DFT results

PBEsol gives PtPdSi2 in Pm a calculated band gap of 0.0 eV. HSE06@PBE predicts that In2Ga3As5 in C2 has a calculated band gap of 0.8 eV. As measured, Ga0.6In0.4As (alloy, F-43m) has a band gap of 0.9 eV (polycrystal, direct, n-type, extrapolated to 0 K, optical absorption). PBE gives a (001)-oriented HfZrN2 surface in Pmmn (11.0 Å film) a calculated band gap of 0.0 eV. LDA gives GaBP2 in P-4m2 a calculated band gap of 0.2 eV. HSE06 predicts that a (110) film of aluminum nitride (AlN) (about 11 Å thick, with B for the outermost Al) has a calculated band gap of 2.5 eV. PW91 predicts that a (110)-oriented zinc-blende gallium antimonide surface in F-43m (13.2 Å film) has a calculated band gap of 0.5 eV. Measurements on bulk GaSb (cubic, F-43m) find a band gap of 0.72 eV (300 K). LDA gives a (010)-oriented AlBNP surface in Cm (7.7 Å film) a calculated band gap of 0.3 eV. PBE+D3(BJ) gives a (010)-oriented Al4P3As surface in Cm (9.8 Å film) a calculated band gap of 0.9 eV. PBE gives a (110)-oriented fluorite-type lutetium dihydride surface (7.0 Å film) a calculated band gap of 0.0 eV. As measured, bulk LuH2 (Fm-3m) has a band gap of 0 eV (a metal, no gap). r²SCANh predicts that AlIn3Sb3As in R3m has a calculated band gap of 0.9 eV. LDA predicts that cubic silver oxide in Pn-3m (remark: doubtful: so small a gap may close between the k-points) has a calculated band gap of 0.1 eV. In the lab, it shows a band gap of 1.2 eV (300 K). PBEsol predicts that LaCe7 in Fm-3m has a calculated band gap of 0.0 eV.